1. Be32AsSe31 (space group P-43m, No. 215): DFT-r2SCAN volume per atom 17.2 Å³/atom
2. ScZr2N3 (space group Immm), (103) surface: DFT-r2SCAN ΔE_ads of undissociated CH4 at the r²SCAN level -0.13 eV
3. orthoferrite TbFeO3: r2SCAN+U+rVV10 minimum interband spacing to the next-higher band over near-edge electron states 0.01 eV, effective electron mass m_n* in the direction of lowest mass 2.00 m0, electron effective mass in the heaviest direction 6.43 m0, splitting between the spin-up and spin-down conduction band minima 0.00 eV, splitting between the lowest and next conduction bands at the conduction band minimum 0.13 eV, minimum energy spacing between the highest and second-highest valence bands near the band edge 0.00 eV
4. D019 Fe3Ga: DFT-r2SCAN volume per atom 12.1 Å³/atom [experiment: Fe3Ga (Pm-3m): volume 12.45 Å³/atom (diffraction)]
5. Sc2GeTe4 (space group C2/m, No. 12): vdW-DF-cx formation energy per atom -0.88 eV atom⁻¹
6. Ga2AlN3 (space group Imm2, No. 44): DFT-r2SCAN volume per atom 11.1 Å³/atom
7. ZrSnO4 (space group P2/c, No. 13), ion: Cu, by: interstitial, directions: 1: HSE06 (on a learned potential's structures, which DFT didn't relax again where its forces were small, with any size correction from that potential's own relaxations, and in HSE06's lattice) E_m (Cu_i, lowest-barrier path, HSE06) 0.394 eV
8. Nd2CuTe4 (1 0 -1) (space group P21, No. 4): DFT-r2SCAN vacuum work function 5.26 eV
9. K2TeBr2Cl4 (space group I4/m, No. 87): r2SCAN+rVV10 mass per unit volume 3.17 g/cm³, ΔE vs. competing phases 4 meV/atom, cohesion energy 2.77 eV atom⁻¹
10. Ca2LaTaO6 (space group Pc): DFT-r2SCAN volume per atom 13.6 Å³/atom
11. Y16CdSi31 (space group Fmm2, No. 42), non-spin-polarized: DFT-r2SCAN formation energy per atom -0.55 eV atom⁻¹
12. ZrTaBe4 (space group P6/mmm): DFT-r2SCAN elongation of the equilibrium morphology 1, particle flatness (Wulff model) 1.199, weighted surface energy of the Wulff shape 2.63 J m⁻², 5 nm particle formation energy 0.031 eV atom⁻¹, particle sphericity from the Wulff construction 0.96
13. Ba3Mg4Ag4 (space group Immm, No. 71): DFT-r2SCAN net magnetic moment μ 0.00 μB/atom
14. SrCa2O3 (space group P-3m1): DFT-r2SCAN mass per unit volume 4.02 g/cm³, ΔE vs. competing phases 25 meV/atom, cohesion energy 5.53 eV atom⁻¹
15. GaAl31Si16Te16 (space group P2): HSEsol volume per atom 25.9 Å³/atom
16. SrGaAlS4 (space group P4/nbm): r2SCAN+U ΔSCF, scaled to measurement estimated energy of the first Ce³⁺ 4f–5d absorption band 3.16 eV
17. MgPdF6 (01-12) (space group R-3, No. 148): r2SCAN+rVV10 surface energy 0.57 J m⁻²
18. Hf6Pd7Al16 (space group Fm-3m, No. 225): r2SCAN+rVV10 formation energy per atom -0.75 eV atom⁻¹
19. HoFe4Al8 (1 0 0) (space group I4/mmm, No. 139): DFT-r2SCAN surface energy 1.66 J m⁻²
20. K2SnTe5 (space group I4/mcm, No. 140): r2SCAN+rVV10 minimum swap energy ΔE_swap over pairs of unlike atoms 1.33 eV
21. CaAg2Bi2 (space group Cmcm, No. 63): r2SCAN+rVV10 net magnetic moment μ 0.00 μB/atom
22. MoAg40Au15 (space group P1, No. 1): DFT-r2SCAN volume per atom 17.4 Å³/atom
23. Ti5Si2Sb (space group I4/mcm, No. 140), H_{i}: DFT-r2SCAN H–host binding energy for a single guest atom 1.21 eV, relaxation volume Ω_rel of an interstitial hydrogen atom 0.2 Å^3, net cell magnetic moment change ΔM for one added H atom 0.00 μ_B
24. double perovskite strontium nickel molybdate (1 0 0) (space group I4/m, No. 87): band alignment (HSE06, as a correction to r2SCAN+U+rVV10) (remark: about 0.7 eV less on a face of like energy) HSE06 hole injection barrier from GaAs at the lowest-energy surface 1.64 eV